DFT results

In the lab, bulk In0.5Ga0.5Sb (alloy, F-43m) shows a band gap of 0.34 eV. When the trigonal ordered In0.5Ga0.5Sb(11-20) surface (P3m1, no. 156) (film thickness 8.9 Å) is calculated with DFT-PBEsol, the calculated band gap E_g is 0.92 eV. Experiment gives AgI (P63mc) a band gap of 2.8 eV. We ran PBE0@PBE on AgI (Fm-3m) and found that its calculated band gap E_g is 2.21 eV. We ran HSEsol on trigonal ordered Al0.75Ga0.25Te0.5Se0.25S0.25 (P3m1, no. 156) and found that its calculated band gap E_g is 1.27 eV. We ran DFT (LDA) on an atomically thin sheet of trigonal SeTeZr (P3m1, no. 156) (3-layer slab) and found that its calculated band gap E_g is 0.00 eV. We ran HSE06@PBE on monoclinic ordered Ta0.5Nb1.5O5 (Pm, no. 6) and found that its calculated band gap E_g is 4.56 eV. We ran DFT-HSE06 on monoclinic ordered Mg0.5Cd0.5ZnSiO4 (C2, no. 5) and found that its calculated band gap E_g is 4.43 eV. When ZrNbO4 (P-4m2) is calculated with DFT-r2SCAN, the calculated band gap E_g is 0.00 eV. We ran DFT (LDA) on an atomically thin sheet of MoS2 and found that its calculated band gap E_g is 1.87 eV. As measured, bulk HfO2 (monoclinic, P21/c) has a band gap of 5.7 eV. When the (001) surface of monoclinic HfO2 (P21/c) (10.4 Å film) is calculated with DFT-PBEsol (remark: doubtful: the cells may differ in a second way, such as a distortion that only some of them made, so their differences needn't come from the stated change), the calculated band gap E_g is 3.79 eV. We ran DFT-PBE on the monoclinic ordered CoSi0.25Ge0.75(010) surface (Cm, no. 8) (film thickness 9.1 Å) and found that its calculated band gap E_g is 0.00 eV. When triclinic ordered Ta0.5Nb0.5WSi4 (P-1, no. 2) is calculated with LAK, the calculated band gap E_g is 0.00 eV. Measurements on bulk Se2Sn (1T layered hexagonal (trigonal), P-3m1) find a band gap of 1.21 eV (77.6 K, scanning tunneling spectroscopy). We ran HSE06@PBE on an atomically thin sheet of CdI2-type Se2Sn (3-layer slab) and found that its calculated band gap E_g is 1.24 eV.